Formula & Space group & Functional & Remark & Highest-frequency Γ mode without LO–TO splitting [cm⁻¹] & expt. \\
\hline
CrB-type calcium monosilicide & Cmcm, no. 63 & PBEsol & without LO-TO splitting & 383 & CaSi (Cmcm): highest zone-centre phonon = 355.9 cm⁻¹ (film, micro-Raman at room temperature) \\